First-principles data

crystal	space group	system	measured	method	result
trigonal Nb2W2S5Se3	#156	neutral S-site vacancy (V_S) (site 5 of 5), 36-atom supercell	-	PBE+D3(BJ)	density of states within about 0.4 eV of the Fermi energy 0.408 states/eV per atom
monoclinic AuPd3In	#8	-	-	PW91	density of states within about 0.4 eV of the Fermi energy 0.583 states/eV per atom
trigonal YAgGe	#157	-	-	r²SCAN	density of states within about 0.4 eV of the Fermi energy 0.140 states/eV per atom
NiCuAl3	P3m1	(11-20) surface, 4.1 Å film	-	PBEsol	density of states within about 0.2 eV of the Fermi energy 0.481 states/eV per atom
BiSbSeTe2	-	nanosheet	-	PBE	a-axis length 4.273 Å; b-axis length 7.418 Å; thickness between the outermost atoms 7.434 Å
hexagonal Hf2S	#194	(10-10) facet, film 11.6 angstroms in thickness	-	PBE	density of states within about 0.2 eV of the Fermi energy 0.696 states/eV per atom
tetragonal CrSi2	#139	vanadium-for-Cr substitution, sublattice concentration 1/9	-	PBEsol	a-axis length 3.058 Å; c lattice constant 7.512 Å; doped-site bond distance d_avg, averaged over the 10 nearest neighbours 2.500 Å; change in cell volume per atom 0.794 %
corundum-type In2O3	#167	(0001) facet, film 7.3 angstroms in thickness	In2O3 (Ia-3): electron affinity 4.3 eV	LDA	E_vac − E_CBM 5.59 eV
orthorhombic Sr2ZnN2	#69	-	Sr2ZnN2 (I4/mmm): volume 19.24 Å³/atom (diffraction)	SCAN	V/N 19.0 A^3/atom
PbSn2O3	P21/m	(010) surface, 5.9 Å film	-	HSE06@PBE	E_vac − E_CBM 3.38 eV
orthorhombic KNaTe	#62	(001) facet, film 9.2 angstroms in thickness	-	LDA	E_vac − E_CBM 1.96 eV
orthorhombic Be3CuO4	#38	-	-	PBE	density of states within about 0.4 eV of the Fermi energy 0.270 states/eV per atom; spin polarization around the Fermi energy -58.28 %; highest spin magnetic moment among all atomic sites 0.572 Bohr magnetons
tetrataenite (FeNi)	-	(110) facet, film 5.2 angstroms in thickness	-	PBEsol	average nearest-neighbour interatomic distance 2.439 Å; film thickness (nucleus to nucleus) 3.458 Å; shortest interatomic distance d_min 2.427 Å
Heusler MnCo2Si	Fm-3m	-	ordered moment 3.57 μB (Heusler, for Mn)	LDA	density of states within about 0.4 eV of the Fermi energy 0.527 states/eV per atom; spin polarization around the Fermi energy 21.62 %; highest spin magnetic moment among all atomic sites 2.841 Bohr magnetons
TaMoSe4	P-6m2	Nb substituting for Ta, 1 in 4	-	LAK	density of states within about 0.4 eV of the Fermi energy 0.337 states/eV per atom
monoclinic ordered Sn0.25Si0.75	#10	(100) facet, H-terminated 22.8 Å slab	-	SCAN	E_vac − E_CBM 3.94 eV